Calculated properties

formula & space group & system & functional & remark & result & measured \\
\hline
Hf2Ta3V2C7 & #160 & (0001)-plane biaxial strain: -1.2% & GGA-PBEsol & - & density of states within about 0.4 eV of the Fermi energy 0.345 states/eV per atom; ΔE vs. the undeformed cell 5.815 meV per atom; mean biaxial stress (tension positive) -7.191 GPa & - \\
HfTi6N7 & #12 & uniaxial strain ∥ [001]: -0.8% & GGA-PBE & - & density of states within about 0.4 eV of the Fermi energy 0.411 states/eV per atom; ΔE vs. the undeformed cell 0.840 meV per atom; σ_uniaxial (tensile > 0) -3.149 GPa & - \\
Te & C2/m & at 2 GPa & WC & - & density of states within about 0.4 eV of the Fermi energy 0.540 states/eV per atom & - \\
PtNi3Ge2Si2 & #6 & uniaxial strain ∥ [010]: +1% & r²SCAN & - & density of states within about 0.4 eV of the Fermi energy 0.289 states/eV per atom; ΔE vs. the undeformed cell 0.630 meV per atom; σ_uniaxial (tensile > 0) 1.239 GPa & - \\
TiMoP & Pmn21 & +2.4% biaxial strain in the (001) plane & WC & - & density of states within about 0.4 eV of the Fermi energy 0.597 states/eV per atom & - \\
Zr3WGe3Si5 & #3 & - & GGA-PBEsol & - & density of states within about 0.4 eV of the Fermi energy 0.287 states/eV per atom & - \\
Ge5C & #189 & +2% biaxial strain parallel to (0001), zero out-of-plane strain & LDA & - & density of states within about 0.4 eV of the Fermi energy 0.098 states/eV per atom & - \\
Fe3Pt4Ni5 & #47 & uniaxial strain ∥ [001]: +2.4% & LDA & - & density of states within about 0.4 eV of the Fermi energy 1.007 states/eV per atom; spin polarization near E_F -47.55 %; largest on-site spin moment 2.942 μB & - \\
Cr3Se4 & #12 & spin-restricted & LDA & - & density of states within about 0.4 eV of the Fermi energy 0.932 states/eV per atom & - \\
ScB12 & #225 & -2.25% biaxial strain parallel to (110), zero out-of-plane strain & GGA-PBE & - & density of states within about 0.4 eV of the Fermi energy 0.077 states/eV per atom & - \\
Ti3MoS7Se & #156 & - & LDA & - & density of states within about 0.4 eV of the Fermi energy 0.351 states/eV per atom & - \\
Pb3CdSn2Se6 & #65 & - & LDA & doubtful & density of states within about 0.4 eV of the Fermi energy 0.075 states/eV per atom & - \\
TaGeSi & P4mm & on the lattice of WGeSi & GGA-PBEsol & - & density of states within about 0.4 eV of the Fermi energy 0.266 states/eV per atom & - \\
HfZr5N6 & #47 & - & GGA-PBEsol & - & density of states within about 0.4 eV of the Fermi energy 0.314 states/eV per atom & - \\
RbAg4In6 & #187 & - & LDA & - & density of states within about 0.4 eV of the Fermi energy 0.333 states/eV per atom & - \\
MnS2 & #205 & - & revPBE & - & density of states within about 0.4 eV of the Fermi energy 0.565 states/eV per atom; spin polarization near E_F -95.73 %; largest on-site spin moment 1.091 μB & MnS2 (pyrite, Pa-3): ordered moment = 5 μB (for Mn) \\
C14 Laves phase TiFe2 & - & uniaxial [0001] strain of +3.6%, laterally clamped & GGA-PBEsol & doubtful & density of states within about 0.4 eV of the Fermi energy 1.161 states/eV per atom; spin polarization near E_F -6.84 %; largest on-site spin moment 1.729 μB & TiFe2 (P63/mmc): ordered moment = 1.4 μB (for Fe, the largest, on the 6h site, at 4 K) \\
Hf5ZrN6 & P-6m2 & at 8 GPa & GGA-PBEsol & - & density of states within about 0.4 eV of the Fermi energy 0.238 states/eV per atom & - \\
Nb2TiVO8 & #8 & uniaxial strain ∥ [001]: +0.75% & GGA-PBE & - & density of states within about 0.4 eV of the Fermi energy 0.397 states/eV per atom; spin polarization near E_F 52.73 %; largest on-site spin moment 1.692 μB & - \\
Ta3WS8 & Imm2 & +2.4% biaxial strain in the (010) plane & LDA & doubtful & density of states within about 0.4 eV of the Fermi energy 0.521 states/eV per atom & - \\
Al4HfZrC5 & #160 & -3% biaxial strain parallel to (0001), zero out-of-plane strain & GGA-PBE & - & density of states within about 0.4 eV of the Fermi energy 0.152 states/eV per atom & - \\
Bi-2212 (Bi2Sr2CaCu2O8) & #139 & - & RPBE & doubtful & density of states within about 0.4 eV of the Fermi energy 0.163 states/eV per atom & - \\
MnZn3 & #123 & (100)-plane biaxial strain: +1.5% & revPBE & - & density of states within about 0.4 eV of the Fermi energy 0.442 states/eV per atom; largest on-site spin moment 3.142 μB & unstrained MnZn3 (α): ordered moment = 2.5 μB (for Mn, neutron diffraction) \\
Fe2Co2PtNi7 & #25 & (001)-plane biaxial strain: +1.5% & GGA-PBE & - & density of states within about 0.4 eV of the Fermi energy 1.055 states/eV per atom; spin polarization near E_F -57.51 %; largest on-site spin moment 2.828 μB; ΔE vs. the undeformed cell 3.336 meV per atom; mean biaxial stress (tension positive) 3.116 GPa & - \\